DFT-HSE06 gives WPtCu (space group P4/nmm) (+1% biaxial strain in the (110) plane) an electronic DOS in a window of about ±0.2 eV centered on the Fermi energy of 0.336 states/eV per atom, a ΔE vs. the undeformed cell of 2.254 meV/atom and an average of the two in-plane principal stresses (tension taken as positive) of 2.496 GPa.

DFT-HSE06 predicts that tetragonal ordered In$_{0.2}$Al$_{0.8}$Sb (space group I$\bar{4}$, no. 82) has a calculated band gap of 1.71 eV.

optB88-vdW gives tetragonal Zn$_2$LaP$_2$ (space group I4/mmm, no. 139) (on the lattice of LaCu2P2) an electronic DOS in a window of about ±0.2 eV centered on the Fermi energy of 0.320 states/eV per atom.

r2SCAN+SOC predicts that rhombohedral BaSiF$_6$ (space group R$\bar{3}$m, no. 166) has a cell volume per atom of 13.1 Å³ per atom. Experiment gives it a volume of 13.08 Å³/atom (diffraction).

GFN1-xTB (tight binding) gives monoclinic ordered Mo$_{0.5}$W$_{0.5}$Se$_{1.75}$S$_{0.25}$ (space group Cm, no. 8) (remark: doubtful: it relaxed to a cell whose proportions differ from the given one's by over 8%) a lowest zone-center optical phonon frequency (negative if imaginary) of 21.11 cm-1.

DFT-r2SCAN gives tetragonal HgCa$_2$NP (space group P4/mmm, no. 123) a stiffness matrix element C33 of 154.8 GPa, a stiffness matrix element C44 of 37.99 GPa, a ν (Hill average) of 0.251, an aggregate compressional wave velocity V$_P$ of 4.921 km s⁻¹, a shear sound speed (polycrystalline) of 2.836 km s⁻¹ and a θ$_D$^el of 346.0 K.

DFT-r2SCAN predicts that WPdPt (space group Cmcm) (+2.4% biaxial strain in the (100) plane) has a lattice parameter along the a axis of 2.704 Å, a lattice parameter b of 14.96 Å, a lattice parameter c of 4.596 Å, a mass density of 17.34 g/cc, a mean nearest-neighbor separation of 2.704 Å and a distance from tungsten to the closest atom in its first coordination shell of 2.704 Å.

DFT-HSE06 gives tetragonal CuNb$_4$Sc (space group P4/mmm, no. 123) a calculated band gap of 0.00 eV.